{"compound": "Al2GaP2As", "space_group": "Imm2", "method": "HSE06@PBE", "calculated lowest direct bandgap [eV]": 2.223}
{"compound": "HfSi2O6", "space_group": "C222", "method": "DFT (LDA)", "calculated lowest direct bandgap [eV]": 5.175}
{"compound": "cadmium chloride (CdCl2)", "space_group": "Pnnm", "method": "HSE06@PBE", "calculated lowest direct bandgap [eV]": 4.047, "experimental value": "CdCl2 (R-3m): band gap = 6.4 eV (single crystal, near-normal-incidence reflectance)"}
{"compound": "indium bismuth sulfide (InBiS2)", "space_group": "P3m1", "method": "HSEsol", "calculated lowest direct bandgap [eV]": 2.164}